CsAuAgCl3 (Ama2) (+3.6% biaxial strain in the (001) plane) was studied in GGA-PBE, where its calculated lowest direct bandgap equals 2.056 eV.

monoclinic GaAlO<sub>3</sub> (Cm, No. 8) was studied in GGA-PBE, where its calculated lowest direct bandgap equals 2.924 eV. Experimentally, GaAlO3 (alloy, R-3c) has a band gap of 6.45 eV (film, XPS energy-loss onset).

trigonal MgZn<sub>2</sub>O<sub>3</sub> (P3m1, No. 156) was studied in HSE06@PBE, where its calculated lowest direct bandgap equals 3.102 eV. In the lab, MgZn2O3 (alloy, P63mc) shows a band gap of 3.99 eV (film, optical transmission).

Within HSE06@PBE, TaNbO5 (P21/m) (+3.6% biaxial strain in the (001) plane) is found to have a calculated lowest direct bandgap of 3.494 eV.

HfSi3C4 (P3m1) was studied in HSE06@PBE, where its calculated lowest direct bandgap equals 2.151 eV.

Cu2Al2SSe3 (C2) was studied in HSE06, where its calculated lowest direct bandgap equals 2.300 eV.

cubic ruthenium monosilicide (F-43m, No. 216) was studied in GW (G0W0 from PBE), where its calculated lowest direct bandgap equals 0.660 eV. Experimentally, RuSi (P213) has a band gap of 0.26 eV (electrical transport).

monoclinic In<sub>2</sub>GaPAs<sub>2</sub> (Cm, No. 8) (under biaxial strain of -1% in the (001) plane) was studied in LDA (remark: doubtful: the gap is so narrow that the bands may be crossed or inverted), where its calculated lowest direct bandgap equals 0.100 eV.

tetragonal MgTiSe<sub>3</sub> (P4mm, No. 99) was studied in GW (G0W0 from PBE), where its calculated lowest direct bandgap equals 2.112 eV.

orthorhombic thallium gallium selenide (I222, No. 23) was studied in GGA-PBE, where its calculated lowest direct bandgap equals 0.602 eV.

Within GGA-PBEsol, CdMgGa4O8 (F-43m) is found to have a calculated lowest direct bandgap of 2.299 eV.

orthorhombic lanthanum orthoniobate (Cmmm, No. 65) was studied in GGA-PBEsol, where its calculated lowest direct bandgap equals 2.317 eV. As measured, LaNbO4 (monoclinic fergusonite, C2/c) has a band gap of 4.35 eV (powder, UV-vis diffuse reflectance).